Calculated properties

| Compound | Space group | measured | Theory | Average volume per atom [Å3/atom] |
|---|---|---|---|---|
| Sc4RuCu2In | R-3m | - | DFT (r2SCAN) | 18.2 |
| Ti2VPd9 | P4/mmm | - | DFT (r2SCAN) | 14.7 |
| GaRhYCa | Amm2 | - | DFT (r2SCAN) | 23.3 |
| SnCuYSe3 | P21/m | - | r2SCAN+rVV10 | 24.2 |
| WVB2 | Amm2 | - | DFT (r2SCAN) | 9.7 |
| C11H14ClN3O2S | P-1 | - | r2SCAN+rVV10 | 9.6 |
| Ba2SbAt | R-3m | - | r2SCAN+rVV10 | 46.6 |
| Sn7Mn2La3 | Cmmm | - | DFT (r2SCAN) | 26.5 |
| Sn3K2Br8 | C2/m | - | r2SCAN+rVV10 | 37.1 |
| Pt7Sb | Fm-3m | - | DFT (r2SCAN) | 15.9 |
| YPt2In2 | P-3m1 | - | DFT (r2SCAN) | 21.7 |
| Cs2Ge2S5 | C2/c | volume = 31.46 Å³/atom (294 K, diffraction) | r2SCAN+rVV10 | 31.1 |
| RhBa2SbO6 | Fm-3m | - | DFT (r2SCAN) | 13.4 |
| OsAc2TlO8 | P-1 | - | DFT (r2SCAN) | 15.3 |
| NbAlCa2O6 | I4/m | - | DFT (r2SCAN) | 11.1 |
| Cu2NaPSe4 | I-42m | - | DFT (r2SCAN) | 22.4 |
| RuFeTaZr | P4mm | - | DFT (r2SCAN) | 15.9 |
| Ba8Pd2Pt | C2/m | - | DFT (r2SCAN) | 47.1 |
| Rh3La3Te4 | I-43d | - | DFT (r2SCAN) | 24.8 |
| CuRhSr6 | P-31c | - | DFT (r2SCAN) | 42.8 |
| Hf3ScY2N6 | C2/m | - | DFT (r2SCAN) | 12.4 |
| Sc3MnRh4 | R-3m | - | DFT (r2SCAN) | 15.9 |
| Mo9W3Ge4 | Pm | - | DFT (r2SCAN) | 15.1 |
| Sn3AgY3 | C2/m | - | DFT (r2SCAN) | 25.9 |
| Fe2Pb3F12 | P-1 | - | r2SCAN+U | 14.1 |
| Ga3ZnSr4 | Pmm2 | - | DFT (r2SCAN) | 31.1 |
| Ca2NiPtO6 | C2/m | - | r2SCAN+U | 11.4 |
| BaAuIn2Ga | I4mm | - | DFT (r2SCAN) | 25.8 |
| Mo3LiCsO10 | Pnma | volume = 15.17 Å³/atom (296 K, diffraction) | DFT (r2SCAN) | 15.4 |
| Sn6Au2Pt | P-31m | - | DFT (r2SCAN) | 25.2 |
| PtZn3Rb2F12 | R-3m | - | DFT (r2SCAN) | 15.9 |
| CrTlRb2Br6 | P21/c | - | r2SCAN+U+rVV10 | 33.4 |